First-principles data

With r2SCAN meta-GGA, we obtain for YAuGe in P63mc an a of 4.420 Å and a cell length c of 7.423 Å. In the lab, it shows a = 4.406, c = 7.301 Å (single crystal, 295 K, single-crystal X-ray diffraction).